With PBE+SOC, we obtain for GeSiO4 (F-43m, cubic) a theoretical band gap of 4.28 eV.
Calculations on Sn2HgPb2Te5 (P4mm, tetragonal) (ε_biax = +2% in the (001) plane, all other strains zero) with DFT-LDA yield a theoretical band gap of 0.00 eV.
Calculations on MnO (manganese(II) oxide) (R-3m, rhombohedral) (uniaxial strain ∥ [11-20]: -2%) with GGA-PBEsol yield a theoretical band gap of 0.87 eV. When unstrained MnO (Fm-3m) is measured, the band gap is 4.1 eV (powder, O K-edge x-ray emission and absorption).
With vdW-DF2, we obtain for Zn3CdSnSiO8 (R3m) a theoretical band gap of 0.68 eV.
With r²SCAN+rVV10, we obtain for cubic Laves phase V2Zr (-1.2% isotropic strain within the (001) plane) a theoretical band gap of 0.00 eV. Experiment gives unstrained V2Zr (Fd-3m) a band gap of 0 eV (a metal, no gap).
With r²SCAN, we obtain for RuFe (Pm-3m, cubic) (-1% isotropic strain within the (001) plane) a theoretical band gap of 0.00 eV.
Calculations on SnWO5 (Pm) (+1% biaxial strain in the (001) plane, other dimensions held) with PBE0@PBE yield a theoretical band gap of 2.81 eV.
With HSE, we obtain for GeSi2 (P-3m1) (-3.6% biaxial strain in the (0001) plane) a theoretical band gap of 0.45 eV.
Calculations on NiPtCoFe (Pmmm, orthorhombic) (under +1.5% shear between [010] and [100]) with DFT-LDA yield a theoretical band gap of 0.00 eV.
Calculations on TaSbO5 (I4mm) (at 6 GPa) with GGA-PBEsol yield a theoretical band gap of 2.07 eV.
With RPBE, we obtain for In7NP3As3 (Imm2, orthorhombic) (-0.75% isotropic strain within the (001) plane) a theoretical band gap of 0.00 eV.
Calculations on MgZnTe2 (R3m) with GGA-PBE yield a theoretical band gap of 1.40 eV.
With RPBE, we obtain for PbBaF2I2 (R-3m, rhombohedral) a theoretical band gap of 2.62 eV.
Calculations on Ni3Fe3O8 (Imm2, orthorhombic) (+1.6% uniaxial deformation along [001], cell otherwise fixed) with GGA-PBEsol (remark: doubtful) yield a theoretical band gap of 0.00 eV.
With HSE06@PBE, we obtain for Zn2HgCd3S6 (Cm, monoclinic) a theoretical band gap of 1.88 eV.
With GGA-PBEsol, we obtain for VTa3S10 (Amm2, orthorhombic) a theoretical band gap of 0.32 eV.